Calculated properties

Task: estimate the GFN1-xTB (tight binding) result for rhombohedral Ti<sub>5</sub>CN<sub>4</sub> in R-3m, rhombohedral (biaxial ε<sub>∥</sub> = -2%, (11-20) plane).
Answer: volume 9.1 Å³ per atom

Q: What does PBEsol give for monoclinic VGaY<sub>2</sub>O<sub>7</sub> in Cm, monoclinic (-2.25% strain applied along the [010] axis)?
A: The energy relative to the unstrained cell is 1.609 meV/atom and the uniaxial stress, positive in tension is -1.443 GPa.

Task: estimate the MEAM (force field) result for bcc Fe in Im-3m (+3% biaxial strain in the (001) plane).
Answer: volume 12.1 Å³ per atom
In the lab, unstrained Fe (Im-3m) shows a volume of 11.64 Å³/atom (10 K, diffraction).

Task: estimate the PBEsol result for trigonal GaInPSb in P3m1, trigonal (+2.4% equibiaxial strain in (0001), other strain components zero).
Answer: energy relative to the unstrained cell 12.85 meV/atom and mean in-plane stress, positive in tension 3.092 GPa

Q: What does PET-OMat-S (machine-learned potential) give for Rb2CuBiCl6 in P-3m1?
A: The lowest optical phonon at the zone centre (negative if imaginary) is -55.35 cm⁻¹.

Task: estimate the LDA result for HfMoS4 in P-6m2 (remark: without LO-TO splitting).
Answer: highest zone-center phonon 432 cm⁻¹

Task: estimate the r²SCAN result for fcc Pt.
Answer: density of states within about 0.2 eV of the Fermi level 1.747 states/eV per atom, mean Fermi velocity 4.364 10⁵ m/s, shear modulus (Hill average) 49.10 GPa, Young's modulus (Hill average) 139.0 GPa, elastic constant C11 331.5 GPa and elastic constant C12 246.3 GPa
Measurements on Pt (Fm-3m) find a shear modulus of 61 GPa (polycrystal, 291 K, pure, cast), a Young's modulus of 173 GPa (fcc), a C11 of 346.7 GPa (cubic, single crystal) and a C12 of 254 GPa (extrapolated to 0 K).

Task: estimate the SCAN result for ordered Ba0.5Ca0.5TiO3 in P4mm.
Answer: hole mass (harmonic mean over directions) 1.408 m_e

Q: What does r²SCAN give for a nanosheet of ordered Mo<sub>0.5</sub>W<sub>0.5</sub>S<sub>2</sub> (+6% in-plane biaxial strain)?
A: The ionization energy is 5.66 eV.

Task: estimate the r²SCAN result for hexagonal Ru<sub>3</sub>Mo in P6<sub>3</sub>/mmc, hexagonal (biaxial ε<sub>∥</sub> = +1.5%, (0001) plane).
Answer: volume 14.3 Å³ per atom

Q: What does r²SCAN give for V3S4Se2 in P-3m1?
A: The computed band gap is 0.00 eV.

Task: estimate the r²SCAN result for TiMo3N4 in P2/m (+0.8% biaxial strain in the (001) plane).
Answer: volume 10.0 Å³ per atom

Q: What does PBEsol give for orthorhombic Ta<sub>3</sub>NaO<sub>8</sub> in Pmmn, orthorhombic (+2.4% strain applied along the [010] axis)?
A: The electron effective mass is 1.02 electron masses.

Q: What does PBE give for rhombohedral LaO in R3m, rhombohedral?
A: The volume is 22.7 Å³ per atom.

Task: estimate the r²SCAN result for alpha-V<sub>2</sub>Pb<sub>3</sub>O<sub>8</sub> in C2, monoclinic (remark: doubtful: it includes the strain energy of another functional's geometry).
Answer: formation energy -2.11 eV per atom
Measurements on V2Pb3O8 (P21/c) find a formation enthalpy of -2374 kJ/mol (298 K).

Q: What does B3LYP give for Ge5Si3 in R3m?
A: The computed smallest direct gap is 1.754 eV.

Q: What does MACE-MPA-0 (machine-learned potential) give for AgHP2O6 in R32?
A: The formation energy is -0.84 eV per atom.

Q: What does PBEsol give for trigonal Sn<sub>2</sub>Fe<sub>6</sub>Ti<sub>3</sub>C in P-3m1, trigonal?
A: The volume is 12.2 Å³ per atom.

Q: What does HSE06 give for α-cristobalite GeO<sub>2</sub> in P4<sub>1</sub>2<sub>1</sub>2, tetragonal (biaxial ε<sub>∥</sub> = -1.6%, (001) plane)?
A: The computed smallest direct gap is 4.972 eV.
Experimentally, unstrained GeO2 (rutile, P42/mnm) has a band gap of 4.68 eV.

Task: estimate the LDA result for AlBAs2 in P-62m.
Answer: density of states within about 0.4 eV of the Fermi level 0.133 states/eV per atom

Task: estimate the PBEsol result for orthorhombic SnIn<sub>2</sub>AgAu<sub>4</sub> in Pmm2, orthorhombic.
Answer: lattice constant a 3.451 Å, lattice constant b 4.374 Å, lattice constant c 10.56 Å, density 12.96 g/cm³ and mean distance to the nearest neighbour 2.792 Å

Task: estimate the r²SCAN+D3(BJ) result for monoclinic ordered MoS<sub>1.75</sub>Se<sub>0.25</sub> in Cm, monoclinic (+1.6% equibiaxial strain in (100), other strain components zero).
Answer: mean distance to the nearest neighbour 2.422 Å, shortest distance from Se to its first shell of neighbours 2.527 Å and longest distance from Se to its first shell of neighbours 2.532 Å

Task: estimate the LDA result for cubic TlLiCl<sub>3</sub> in Fm-3m, cubic (remark: without LO-TO splitting).
Answer: highest zone-center phonon 257 cm⁻¹

Q: What does PET-MAD-S 1.6 (machine-learned potential) give for WAlN2 in P3m1?
A: The formation energy is -0.58 eV per atom.